Sc2NaCuO4 [R-3m], 2 + 2 superlattice
functional: SevenNet-l3i5 (machine-learned potential)
volume: 14 Å³/atom

RbCsMgBrCl3 [I4mm], under biaxial strain of +3% in the (001) plane, other dimensions fixed
functional: hybrid DFT (HSE06)
theoretical smallest direct gap: 5.645 eV
energy relative to the unstrained cell: 7.526 meV/atom
mean in-plane stress, positive in tension: 1.137 GPa

Cs2MgSiS4 [I-42m]
functional: hybrid DFT (HSE06)
theoretical band gap: 4.5 eV

kesterite Cu2ZnSnSe4
functional: PET-OMAD-S+D3(BJ) (machine-learned potential)
lowest optical phonon at the zone centre (negative if imaginary): 53.55 cm⁻¹

ZrAuCuAl [F-43m]
functional: hybrid DFT (HSE06)
lowest optical phonon at the zone centre (negative if imaginary): 105.3 cm⁻¹

CN2OS2 [P2_12_12_1], under 2 GPa
functional: GW (G0W0@PBEsol)
theoretical band gap: 4.1 eV

kawazulite (Bi2Te2Se), -1.5% strain applied along the [1-100] axis
functional: rVV10
remark: without LO-TO splitting
highest zone-center phonon: 143 cm-1
measured: unstrained Bi2Te2Se (R-3m): highest zone-centre phonon 154.7 cm⁻¹ (4 K, Raman scattering)

rhombohedral InSe, -2.4% strain along [11-20], no Poisson relaxation
functional: HSE06+D3(BJ)
theoretical smallest direct gap: 1.344 eV
measured: unstrained InSe (rhombohedral, R3m): smallest direct gap 1.35 eV